First-principles data

IrNiGe in P63/mmc; SevenNet-l3i5 (machine-learned potential) (remark: without LO-TO splitting); highest phonon wavenumber at q = 0 (without LO–TO splitting) 285 cm⁻¹
Al4SeS3 in Pm; r²SCAN (remark: without LO-TO splitting); highest phonon wavenumber at q = 0 (without LO–TO splitting) 493 cm⁻¹
NbFeSb in F-43m; LDA (remark: without LO-TO splitting); highest phonon wavenumber at q = 0 (without LO–TO splitting) 277 cm⁻¹
K2TaNbO6 in P4/mmm, +2.4% axial strain in the [001] direction; PET-OMat-S (machine-learned potential) (remark: without LO-TO splitting); highest phonon wavenumber at q = 0 (without LO–TO splitting) 699 cm⁻¹
LiBiO2 in P4mm, (100) plane strained biaxially by +3%; PBE+D3(BJ) (remark: without LO-TO splitting); highest phonon wavenumber at q = 0 (without LO–TO splitting) 527 cm⁻¹
defect chalcopyrite CdAl2Se4 in I-4, (001) plane strained biaxially by +0.8%; PBEsol (remark: without LO-TO splitting); highest phonon wavenumber at q = 0 (without LO–TO splitting) 367 cm⁻¹
ScInN2 in R-3m, at 4 gigapascals; PBEsol (remark: without LO-TO splitting); highest phonon wavenumber at q = 0 (without LO–TO splitting) 596 cm⁻¹
Sr3Hg in Fm-3m; PBE (remark: without LO-TO splitting); highest phonon wavenumber at q = 0 (without LO–TO splitting) 110 cm⁻¹
BaSrHf2Au4Bi4 in R3m; PET-OMat-S (machine-learned potential) (remark: without LO-TO splitting); highest phonon wavenumber at q = 0 (without LO–TO splitting) 123 cm⁻¹
Ni6PSn2 in P-62m; MACE-MPA-0 (machine-learned potential) (remark: without LO-TO splitting); highest phonon wavenumber at q = 0 (without LO–TO splitting) 414 cm⁻¹
GaP in R-3m, at 4 GPa; LDA (remark: without LO-TO splitting); highest phonon wavenumber at q = 0 (without LO–TO splitting) 486 cm⁻¹; vs experiment: GaP (zinc blende, F-43m) at ambient pressure: highest zone-centre phonon 367.3 cm⁻¹ (300 K, Raman scattering)
InScZnO4 in R3m; LDA (remark: without LO-TO splitting); highest phonon wavenumber at q = 0 (without LO–TO splitting) 654 cm⁻¹
Cd2Zn3S4Se in R3m; PET-OMat-S (machine-learned potential) (remark: without LO-TO splitting); highest phonon wavenumber at q = 0 (without LO–TO splitting) 321 cm⁻¹
Sb2STe2 in R3m, (0001) plane strained biaxially by -0.5%; PBE+D3(BJ) (remark: without LO-TO splitting); highest phonon wavenumber at q = 0 (without LO–TO splitting) 213 cm⁻¹
PbSnSSe in R3m; PET-OMAD-S (machine-learned potential) (remark: without LO-TO splitting); highest phonon wavenumber at q = 0 (without LO–TO splitting) 183 cm⁻¹
ZrPtSi in F-43m, (001) plane strained biaxially by -1%; PET-MAD-S 1.6+D3(BJ) (machine-learned potential) (remark: without LO-TO splitting); highest phonon wavenumber at q = 0 (without LO–TO splitting) 290 cm⁻¹
Pb2GeSn in P3m1; PET-OMat-S (machine-learned potential) (remark: without LO-TO splitting); highest phonon wavenumber at q = 0 (without LO–TO splitting) 216 cm⁻¹
SiGe in Ama2, +0.8% axial strain in the [100] direction; r²SCAN (remark: without LO-TO splitting); highest phonon wavenumber at q = 0 (without LO–TO splitting) 474 cm⁻¹; vs experiment: Si0.5Ge0.5 (diamond-type random alloy, Fd-3m): highest zone-centre phonon 490 cm⁻¹ (film, 300 K, Raman scattering)
K2ClI in R-3m; MACE-MPA-0 (machine-learned potential) (remark: without LO-TO splitting); highest phonon wavenumber at q = 0 (without LO–TO splitting) 129 cm⁻¹
In2Cu in Fm-3m, +1.6% uniaxial strain along [001]; PBEsol (remark: without LO-TO splitting); highest phonon wavenumber at q = 0 (without LO–TO splitting) 158 cm⁻¹
AgHF2 in R-3m, constrained to the NaHF2 lattice; r²SCAN (remark: without LO-TO splitting); highest phonon wavenumber at q = 0 (without LO–TO splitting) 1820 cm⁻¹
GeS in R3m; optB88-vdW (remark: without LO-TO splitting); highest phonon wavenumber at q = 0 (without LO–TO splitting) 200 cm⁻¹
Al4Se3S in P3m1; PET-MAD-S 1.6+D3(BJ) (machine-learned potential) (remark: without LO-TO splitting); highest phonon wavenumber at q = 0 (without LO–TO splitting) 451 cm⁻¹
ZnSnPBi in I212121; PBEsol (remark: without LO-TO splitting); highest phonon wavenumber at q = 0 (without LO–TO splitting) 304 cm⁻¹
MgZnSe2 in P63mc; PET-MAD-S 1.6 (machine-learned potential) (remark: without LO-TO splitting); highest phonon wavenumber at q = 0 (without LO–TO splitting) 335 cm⁻¹
zinc-blende AlP in F-43m; LDA (remark: without LO-TO splitting); highest phonon wavenumber at q = 0 (without LO–TO splitting) 440 cm⁻¹; vs experiment: zone-centre TO phonon 439 cm⁻¹ (sphalerite, 298 K)
HfZrTi2Se8 in Cmm2; PBE (remark: without LO-TO splitting); highest phonon wavenumber at q = 0 (without LO–TO splitting) 275 cm⁻¹
KLiTa2O6 in Pmm2; PBE (remark: without LO-TO splitting); highest phonon wavenumber at q = 0 (without LO–TO splitting) 833 cm⁻¹
Nb2W3C2N3 in P-6m2; MACE-MPA-0 (machine-learned potential) (remark: without LO-TO splitting); highest phonon wavenumber at q = 0 (without LO–TO splitting) 469 cm⁻¹
MgSiO3 in C2/m, +1.5% axial strain in the [010] direction; rigid-ion Morse (force field) (remark: without LO-TO splitting); highest phonon wavenumber at q = 0 (without LO–TO splitting) 919 cm⁻¹; vs experiment: unstrained MgSiO3 (R-3): highest zone-centre phonon 802 cm⁻¹ (powder, 293 K, Raman spectroscopy)
Fe3Ge in Pm-3m; r²SCAN (remark: doubtful; without LO-TO splitting); highest phonon wavenumber at q = 0 (without LO–TO splitting) 297 cm⁻¹
BeZnSe2 in P3m1, +1.5% shear, axes [0001] and [11-20]; revPBE (remark: doubtful; without LO-TO splitting); highest phonon wavenumber at q = 0 (without LO–TO splitting) 666 cm⁻¹